## La5GaSe8 (I-4)
r²SCAN results
n (E ⊥ c): 3.022
index of refraction for c-polarized light: 2.970

## Ba2AlSbSe5 (Cmc21)
r²SCAN results
index of refraction for a-polarized light: 2.844
index of refraction for b-polarized light: 2.585
index of refraction for c-polarized light: 2.525

## MgIn2GeN4 (I-42m)
r²SCAN results
n (E ⊥ c): 2.454
index of refraction for c-polarized light: 2.485

## Hf(H2PO4)(PO4)·2H2O (P21)
r²SCAN results
refractive index for light polarized along z: 1.547
index of refraction for b-polarized light: 1.556
index of refraction for a-polarized light: 1.599

## SrCaTi2O6 (Pmc21)
r²SCAN results
index of refraction for a-polarized light: 2.350
index of refraction for b-polarized light: 2.341
index of refraction for c-polarized light: 2.308

## CaY4Si3O13 (P63)
r²SCAN results
n (E ⊥ c): 1.845
index of refraction for c-polarized light: 1.837
observed: CaY4Si3O13 (P63/m): refractive index 1.831 (single crystal, in the basal plane, 300 K, Nd-doped), refractive index 1.816 (single crystal, along c, 300 K, Nd-doped)

## C8H6CdClN3O3S (P21)
r²SCAN results
index of refraction for b-polarized light: 1.639
refractive index for light polarized at θ = 49° from z and φ = 180° from x: 1.645
refractive index for light polarized at θ = 41° from z and φ = 0° from x: 1.849

## Cd2ZnSe2S (Cmc21)
r²SCAN and r²SCAN+rVV10 results
index of refraction for a-polarized light: 2.473
index of refraction for b-polarized light: 2.454
index of refraction for c-polarized light: 2.461

## SrCaAl4O8 (Imm2)
r²SCAN results
index of refraction for a-polarized light: 1.677
index of refraction for b-polarized light: 1.694
index of refraction for c-polarized light: 1.688

## AlAs3O9 (Cc)
r²SCAN results
refractive index for light polarized at θ = 25° from z and φ = 0° from x: 1.714
index of refraction for b-polarized light: 1.726
refractive index for light polarized at θ = 65° from z and φ = 180° from x: 1.733

## C4H6FN3Zn (I-42d)
r²SCAN results
n (E ⊥ c): 1.605
index of refraction for c-polarized light: 1.617

## Sr4GeSe5 (I4)
r²SCAN results
n (E ⊥ c): 2.438
index of refraction for c-polarized light: 2.334

## ZnBeSe2 (Pmn21)
r²SCAN results
index of refraction for a-polarized light: 2.432
index of refraction for b-polarized light: 2.467
index of refraction for c-polarized light: 2.439

## Mg2AuInSe4 (I-42m)
r²SCAN results
n (E ⊥ c): 2.616
index of refraction for c-polarized light: 2.491

## benitoite-type BaTiGe3O9
r²SCAN results
n (E ⊥ c): 1.825
index of refraction for c-polarized light: 1.897
observed: BaTiGe3O9 (hexagonal, benitoite-like superstructure): refractive index 1.838 (single crystal, at 589 nm, in the basal plane, 298 K, quenched), refractive index 1.886 (single crystal, at 589 nm, along c, 298 K, quenched)

## MgZn2Te3 (Cc)
r²SCAN results
index of refraction for b-polarized light: 2.588
refractive index for light polarized at θ = 69° from z and φ = 0° from x: 2.590
refractive index for light polarized at θ = 21° from z and φ = 180° from x: 2.599

## Ag3PSe4 (I-42m)
r²SCAN and r²SCAN+rVV10 results
n (E ⊥ c): 2.981
index of refraction for c-polarized light: 2.985

## MoTe2 (P-6m2)
r²SCAN and r²SCAN+rVV10 results
n (E ⊥ c): 4.325
index of refraction for c-polarized light: 2.850
observed: MoTe2 (2H, P63/mmc): refractive index 4.84 (at 1550 nm, in the basal plane, spectroscopic ellipsometry), refractive index 3.3 (at 1550 nm, along c, spectroscopic ellipsometry)

## Pb5I2F8 (R3m)
r²SCAN results
n (E ⊥ c): 2.090
index of refraction for c-polarized light: 2.124

## WMo2Se6 (P3m1)
r²SCAN and r²SCAN+rVV10 results
n (E ⊥ c): 3.867
index of refraction for c-polarized light: 2.388

## ZnHfN2 (P3m1)
r²SCAN results
n (E ⊥ c): 2.812
index of refraction for c-polarized light: 2.565

## AgNO3 (R3c)
r²SCAN results
n (E ⊥ c): 1.961
index of refraction for c-polarized light: 1.603
observed: AgNO3 (Pbca): refractive index 1.744 (293 K), refractive index 1.74 (at 589 nm)

## TlVO2(SO4)·3H2O (P21)
r²SCAN results
index of refraction for b-polarized light: 1.707
refractive index for light polarized at θ = 9° from z and φ = 0° from x: 1.723
refractive index for light polarized at θ = 81° from z and φ = 180° from x: 1.770

## BiAlO3 (Pmc21)
r²SCAN results
index of refraction for a-polarized light: 2.372
index of refraction for b-polarized light: 2.202
index of refraction for c-polarized light: 2.176